## Li₃MgCd₂P₃ (space group C2/m, No. 12)
r2SCAN meta-GGA results
volume: 19 Å³ per atom

## Rh₂BeAl (space group Cmmm, No. 65)
r2SCAN meta-GGA results
volume: 12 Å³ per atom

## WReNi2Ir2 (space group P21/m)
r2SCAN meta-GGA results
volume: 13 Å³ per atom

## CsK₂Br₃ (space group Cmcm, No. 63)
r2SCAN+rVV10 results
volume: 48 Å³ per atom

## AgCN (space group R3m, No. 160)
r2SCAN meta-GGA results
volume: 18 Å³ per atom

## GaSiS (space group R3̄m, No. 166)
r2SCAN+rVV10 results
volume: 21 Å³ per atom

## KCd₄P₃ (space group Amm2, No. 38)
r2SCAN meta-GGA results
volume: 26 Å³ per atom
experimental value: KCd4P3 (R-3m): volume 24.20 Å³/atom (200 K, diffraction)

## RbTaF₆ (space group R3̄, No. 148)
r2SCAN meta-GGA results
volume: 16 Å³ per atom

## K2VF5 (space group P4/mmm)
r2SCAN+U results
volume: 17 Å³ per atom

## Na3Mn2FeO6 (space group C2/m)
r2SCAN+U+rVV10 results
volume: 11 Å³ per atom

## LiTlZn₂Se₄ (space group I4̄2m, No. 121)
r2SCAN+rVV10 results
volume: 24 Å³ per atom

## RbKTe (space group P63/mmc)
r2SCAN+rVV10 results
volume: 39 Å³ per atom

## RbCdAs (space group P63/mmc)
r2SCAN+rVV10 results
volume: 31 Å³ per atom

## spinel Cd₂GeO₄
r2SCAN+U results
volume: 13 Å³ per atom
experimental value: Cd2GeO4 (Pnma): volume 13.54 Å³/atom (diffraction)

## K₄NaAs₂ (space group R3̄m, No. 166)
r2SCAN+rVV10 results
volume: 32 Å³ per atom

## Y₄Ni₄Si₇ (space group Cmcm, No. 63)
r2SCAN meta-GGA results
volume: 17 Å³ per atom

## Sc4OsCl4 (space group C2/c)
r2SCAN meta-GGA results
volume: 22 Å³ per atom

## NiTeO4 (space group P-421m)
r2SCAN+U results
volume: 11 Å³ per atom

## tetragonal spinel ZnMn₂O₄
HSE06 hybrid DFT results
volume: 11 Å³ per atom
experimental value: volume 10.80 Å³/atom (diffraction)

## BaSrNi2O4 (space group C2/m)
r2SCAN meta-GGA results
volume: 15 Å³ per atom

## Rh₅Be₄Ge (space group C2/m, No. 12)
r2SCAN meta-GGA results
volume: 11 Å³ per atom

## La2ZrZn9 (space group R3m)
r2SCAN meta-GGA results
volume: 18 Å³ per atom

## KTlO (space group C2/m, No. 12)
DFT (PBE) results
volume: 25 Å³ per atom
experimental value: volume 23.41 Å³/atom (diffraction)

## LiC₆I (space group P3m1, No. 156)
r2SCAN+rVV10 results
volume: 14 Å³ per atom

## Na2WTcO6 (space group P21/m)
r2SCAN meta-GGA results
volume: 11 Å³ per atom

## Be₂BrF₃ (space group P2₁, No. 4)
r2SCAN meta-GGA results
volume: 16 Å³ per atom

## Er₂Rh₅Zn₃ (space group R3̄m, No. 166)
r2SCAN meta-GGA results
volume: 15 Å³ per atom

## Cs2K2AuBi (space group Pmn21)
r2SCAN+rVV10 results
volume: 41 Å³ per atom

## Mn₄As₂S (space group I4̄m2, No. 119)
r2SCAN meta-GGA results
volume: 21 Å³ per atom

## Rb2CuRhBr6 (space group I4/m)
HSEsol results
volume: 27 Å³ per atom

## Ruddlesden–Popper Sr₄Cr₃O₁₀
r2SCAN+U results
volume: 12 Å³ per atom

## Hg₃Te₂Br₂ (space group R32, No. 155)
optB86b-vdW results
volume: 33 Å³ per atom
experimental value: Hg3Te2Br2 (I213): volume 31.01 Å³/atom (diffraction)